{"formula": "NbTaSe5", "sg": "Pmm2", "xc": "GGA-PBE", "formation energy [eV/atom]": -0.39}
{"formula": "WTiSi4", "sg": "F222", "xc": "SCAN", "density of states within about 0.2 eV of the Fermi level [states/eV per atom]": 0.292}
{"formula": "rock-salt HfC", "sg": "Fm-3m", "xc": "r²SCAN", "density of states at the Fermi level [states/eV per atom]": 0.121}
{"formula": "TiZrS2Se2", "case": "sheet", "xc": "GGA-PBEsol", "work function [eV]": 5.45}
{"formula": "Ga6ZnSiN8", "sg": "P-42m", "case": "+2.4% shear deformation between [110] and [001]", "xc": "PET-OMat-S (machine-learned potential)", "energy relative to the unstrained cell [meV/atom]": 2.976, "shear stress [GPa]": 3.448}
{"formula": "Ru3Co3MoW", "sg": "P-6m2", "case": "external pressure of 10 GPa", "xc": "GGA-PBE", "change in volume [%]": -3.207}
{"formula": "mullite-type Al4Bi2O9", "case": "under biaxial strain of -0.75% in the (001) plane", "xc": "PET-OMat-S+D3(BJ) (machine-learned potential)", "volume [Å³/atom]": 11.8, "experiment": "unstrained Al4Bi2O9 (Pbam): volume 11.87 Å³/atom (diffraction)"}
{"formula": "CoIrMo2", "sg": "P3m1", "case": "+1% biaxial (0001) strain at constant perpendicular cell length", "xc": "GGA-PBEsol", "density of states within about 0.2 eV of the Fermi level [states/eV per atom]": 0.993, "mean Fermi velocity [10⁵ m/s]": 3.415, "spin polarisation near the Fermi level [%]": -18.89, "largest spin moment on one atom [μB]": 0.767, "energy relative to the unstrained cell [meV/atom]": 5.467, "mean in-plane stress, positive in tension [GPa]": 6.455}
{"formula": "simple cubic Ge", "sg": "Pm-3m", "xc": "GGA-PBE", "bulk modulus [GPa]": 70, "experiment": "Ge (diamond, Fd-3m): bulk modulus 77.2 GPa (298 K)"}
{"formula": "CaInAs", "sg": "P3m1", "xc": "GGA-PBE", "volume [Å³/atom]": 28.4}
{"formula": "Nb2Zr2HfN5", "sg": "R3m", "case": "external pressure of 16 GPa", "xc": "GGA-PBE", "volume [Å³/atom]": 10.9}
{"formula": "cubic BaTiO3", "sg": "Pm-3m", "xc": "RPBE", "calculated smallest direct gap [eV]": 1.919, "experiment": "band gap 3.41 eV (thermal gap from high-temperature equilibrium conductivity (above 600 C), conductivity minimum vs PO2)"}